Computed values

* Ba3Zr2O7 (I4/mmm), neutral O vacancy, O-rich: r2SCAN formation energy 6.65 eV
* BaHf4N6 (C2/m): r2SCAN formation energy -1.78 eV/atom
* Al2Ge2La (P-3m1): r2SCAN volume 22.5 Å³/atom [experiment: volume 22.43 Å³/atom (diffraction)]
* CdHg3Te4 (P-43m): r2SCAN+rVV10 density 7.32 g/cm³, energy above competing phases 4 meV/atom, cohesive energy 1.94 eV/atom, states at Fermi level 0.00 per eV per atom
* C2CoSc (P4/nmm): r2SCAN magnetic moment 0.00 μB/atom
* BaN2V (P4/nmm): r2SCAN formation energy -1.16 eV/atom
* Cu2GeSSe2 (Cmc21): r2SCAN+rVV10 shear modulus 32 GPa, Young's modulus 84 GPa
* rhombohedral Bi2Te3 (R-3m): vdW-DF-cx volume 33.9 Å³/atom [experiment: volume 33.87 Å³/atom (diffraction)]
* Cu2HgSnSe2S2 (C2), interstitial Ag: a hydrogen-like model (on r2SCAN's band mass) (remark: a hydrogen-like estimate) defect's donor level, below the conduction-band bottom 0.00 eV, defect's deepest level, from the nearer band edge 0.00 eV
* Ba16IrO48Ti12Zr3 (R3m): r2SCAN bulk modulus 135 GPa
* BaNiO6SrW (F-43m): r2SCAN+U volume 12.8 Å³/atom
* BaInLaO4 (Pca21): r2SCAN formation energy -2.79 eV/atom
* Cd2Pd5Tl (I4/mmm), C_i: r2SCAN binding energy of one added C atom -2.30 eV, volume that one added C atom takes up 10.8 Å³, change of the cell's net moment with one C atom added 0.00 μB
* Zn2TeS (Cm): the study of doping limits (r2SCAN, against HSE06's band edges) n-type doping limit below the conduction-band bottom 0.12 eV, p-type doping limit above the valence-band top -0.60 eV, lower doping limit -0.60 eV
* CrBe8Si7As12P4 (P1): r2SCAN magnetic moment 0.00 μB/atom
* CuSc2Si (P21/m): r2SCAN+rVV10 formation energy -0.58 eV/atom
* PbTe5O11 (C2/c): HSE06 computed least direct gap 4.46 eV, density 5.95 g/cm³, energy above competing phases 10 meV/atom [experiment: PbTe5O11 (monoclinic): density 6.3 g/cm³]
* B2Ir5Sc2Si (P4/mbm), (211) surface: r2SCAN surface energy 2.06 J/m2
* C3Hf2Ti (P-3m1), H_i: r2SCAN change of the cell's net moment with one H atom added 0.00 μB, binding energy of one added H atom -0.517 eV
* Rh3Te2 (Cmcm): r2SCAN density 10.39 g/cm³, energy above competing phases 36 meV/atom, cohesive energy 4.45 eV/atom, states at Fermi level 0.62 per eV per atom
* Bi3InS6 (P21/m): HSE06 computed least direct gap 2.06 eV, computed band gap with spin-orbit coupling 1.43 eV
* Al3As4Ga (P-43m), (110) surface: r2SCAN surface energy 0.82 J/m2
* AlFeNb (Amm2): r2SCAN spin polarisation of the current, negative for the minority spin 23 %, lowest plasma frequency of any direction 1.93 eV, highest plasma frequency of any direction 2.17 eV, resistivity times mean free path 26.3 10⁻¹⁶ Ω m², resistivity times mean free path, along the best axis 23.6 10⁻¹⁶ Ω m², resistivity times mean free path, along the worst axis 28.0 10⁻¹⁶ Ω m²
* MgO2Rb2 (Ibam): r2SCAN magnetic moment 0.00 μB/atom
* KMgP (P4/nmm): HSE06+D3 magnetic moment 0.00 μB/atom
* Al2O6Se (Pnnm): r2SCAN formation energy -2.08 eV/atom
* Ba4O16OsSn11 (P1): HSE06 computed band gap 2.08 eV
* GdMo2O8Rb (Pbcn): r2SCAN formation energy -2.62 eV/atom
* Ba4VN4 (P-1): r2SCAN density 5.30 g/cm³, energy above competing phases 26 meV/atom, cohesive energy 4.58 eV/atom
* HfNZr4 (C2/c), neutral v_N: r2SCAN energy of a vacancy of the most electronegative element 4.03 eV, change of the net moment by a vacancy 0.00 μB
* Ni3Sb2Sr (C2/m): r2SCAN bulk modulus 95 GPa
* AsNi2Si (Pbca): r2SCAN formation energy -0.38 eV/atom